Calculated properties

According to MACE-MPA-0 (machine-learned potential), Cr<sub>2</sub>TeO<sub>6</sub> in P4<sub>2</sub>/mnm (+0.75% (001) biaxial strain) (remark: not the ground state) has an energy relative to the unstrained structure of 1.177 meV per atom and an average in-plane normal stress (+ tensile, − compressive) of 2.297 GPa. According to PBEsol, ZrTaCN in P4/mmm has a N(E) within ~0.2 eV of E<sub>F</sub> of 0.316 states/eV per atom, an average electron speed at the Fermi level of 8.893 10⁵ m/s, a modulus of rigidity (Hill average) of 192.9 GPa, a Hill Young's modulus E<sub>H</sub> of 475.7 GPa, an elastic stiffness constant C<sub>11</sub> of 503.3 GPa and an elastic stiffness constant C<sub>12</sub> of 251.1 GPa. According to PBE, Nb3CN2 in Pmmn has a mean atomic volume of 11.0 Å³ per atom. At the HSE06@PBE level, LiAgH2 in R-3m shows a calculated band gap of 1.35 eV. At the optB88-vdW level, CoCu in P3m1 (-1.5% (0001) biaxial strain) shows a calculated band gap of 0.00 eV. At the MACE-MPA-0 (machine-learned potential) level, CSiO<sub>4</sub> in R-3m (8 GPa) shows a mean atomic volume of 13.1 Å³ per atom. According to LDA, Cs<sub>2</sub>CdSeSO<sub>6</sub> in R3m (1.5 GPa) has a CBM effective mass of 0.63 m_0. In experiments on unstrained SiC (F-43m), the volume is 10.35 Å³/atom (diffraction). At the PBE+D3(BJ) level, 3C-silicon carbide in F-43m (-2% (001) biaxial strain) shows a mean atomic volume of 10.1 Å³ per atom.